Computed values

| Crystal | Symmetry | Case | Method | Remark | Result | measured |
|---|---|---|---|---|---|---|
| berlinite (AlPO4) | P3121, No. 152 | - | PBEsol | doubtful | hole mass (harmonic mean over directions) 3.774 m_e | - |
| CoPtGeSi | Pm, No. 6 | -0.75% (001) biaxial strain | PBE | - | lattice constant a 5.326 Å; lattice constant b 3.502 Å; lattice constant c 6.107 Å; density 10.34 g/cm³; mean distance to the nearest neighbour 2.379 Å; shortest distance from Ge to its first shell of neighbours 2.379 Å | - |
| CuAlO2 | P4mm, No. 99 | - | rSCAN | - | density of states within about 0.2 eV of the Fermi level 0.216 states/eV per atom; mean Fermi velocity 1.747 10⁵ m/s | - |
| Fe5Ni2 | C2/m | -1.2% biaxial strain in the (001) plane | EAM (force field) | - | volume 10.8 Å³/atom | - |
| TaWMo2P4 | Cm, No. 8 | -2% (100) biaxial strain | SevenNet-0 (machine-learned potential) | - | volume 14.6 Å³/atom | - |
| rutile-type CaBr2 | P42/mnm | - | GW (G0W0 from PBE) | - | theoretical smallest direct gap 6.788 eV | - |
| LuYO3 | P3m1, No. 156 | - | revPBE | - | hole mass (harmonic mean over directions) 0.887 m_e | - |
| AlBNP | P-6m2, No. 187 | -2.4% (0001) biaxial strain | revPBE+D3 | - | theoretical band gap 0.63 eV | - |
| Si4C3Ge | R3m, No. 160 | - | LDA | - | volume 12.6 Å³/atom | - |
| WS2 | - | free-standing 2D crystal | r²SCAN | without LO-TO splitting | highest zone-center phonon 436 cm-1 | - |
| Sc2YAl3O9 | Cmmm | - | PBE | - | volume 9.9 Å³/atom | - |
| BiRuO3 | R3c, No. 161 | -1.5% [0001] uniaxial strain | PBEsol | - | volume 11.7 Å³/atom | - |
| HfZrS4 | P2/m | - | SCAN | - | theoretical smallest direct gap 1.196 eV | - |
| wurtzite ZnSe | - | - | PBE | - | theoretical band gap 1.18 eV | band gap = 2.8 eV (wurtzite) |
| GeBiSbTe4 | C2/m | - | r²SCAN | doubtful: it includes the strain energy of another functional's geometry | formation energy 0.03 eV/atom | - |
| Li2TaNbO6 | R-3 | -1.2% biaxial strain in the (0001) plane | PBEsol0 | - | theoretical smallest direct gap 5.198 eV | - |
| TiSn2SiO8 | P-1 | - | MACE-MPA-0 (machine-learned potential) | - | bulk modulus 199 GPa | - |
| orthorhombic Ba2In2O5 | - | +1% [100] uniaxial strain | PBEsol | - | longest distance from In to its first shell of neighbours 2.323 Å; mean transverse strain -0.386 % | - |
| MgMnTe2 | P-4m2, No. 115 | +1.2% [001] uniaxial strain | r²SCAN | - | largest spin moment on one atom 4.365 μB | - |
| TaCo4Ni3Si4 | Pm | - | PBE | - | volume 11.7 Å³/atom | - |
| BAl2N3 | P3m1, No. 156 | - | MACE-MPA-0 (machine-learned potential) | - | formation energy -1.07 eV/atom | - |
| ordered In0.5Ga0.5As | P3m1, No. 156 | - | PET-OMat-S+D3(BJ) (machine-learned potential) | - | elastic constant C44 24.87 GPa; Poisson's ratio (Hill average) 0.291; Vickers hardness (empirical estimate) 4.444 GPa; longitudinal speed of sound in a polycrystal 4.308 km/s; transverse speed of sound in a polycrystal 2.338 km/s; elastic Debye temperature 262.9 K | - |
| HfZr3S8 | P1 | - | SevenNet-l3i5 (machine-learned potential) | - | formation energy -1.46 eV/atom | - |
| NiAu2O4 | I41/a, No. 88 | -0.5% (001) biaxial strain | PBE | - | energy relative to the unstrained cell 0.550 meV/atom; mean in-plane stress, positive in tension -1.312 GPa | - |
| antifluorite Rb2Te | - | - | r²SCAN+D3(BJ) | - | shear modulus (Hill average) 5.41 GPa; Young's modulus (Hill average) 14.28 GPa; elastic constant C11 20.89 GPa; elastic constant C12 9.53 GPa; elastic constant C44 5.23 GPa | - |
| rock-salt GaP | - | - | PBE | - | formation energy -0.01 eV/atom | GaP (F-43m): formation enthalpy = -103.2 kJ/mol (298 K, tin solution calorimetry) |
| Li6MgO4 | P63mc, No. 186 | - | r²SCAN | - | theoretical smallest direct gap 5.010 eV | - |
| TaZrGe2 | Cmmm | at 5 GPa | PBEsol | - | density of states within about 0.2 eV of the Fermi level 0.430 states/eV per atom; mean Fermi velocity 5.342 10⁵ m/s | - |
| Mn3Co | P4/mmm | - | PET-OMat-S (machine-learned potential) | - | bulk modulus 137 GPa | - |
| K3RbSeTe4 | Imm2 | -1.5% biaxial strain in the (001) plane | r²SCAN | - | theoretical band gap 0.98 eV | - |
| ordered LaSc0.5Al0.5N2 | R3m, No. 160 | - | PET-OMat-S (machine-learned potential) | - | formation energy -1.20 eV/atom | - |
| hcp Cd | P63/mmc, No. 194 | +1% (0001) biaxial strain | PBE | - | lowest optical phonon at the zone centre (negative if imaginary) 33.71 cm⁻¹ | - |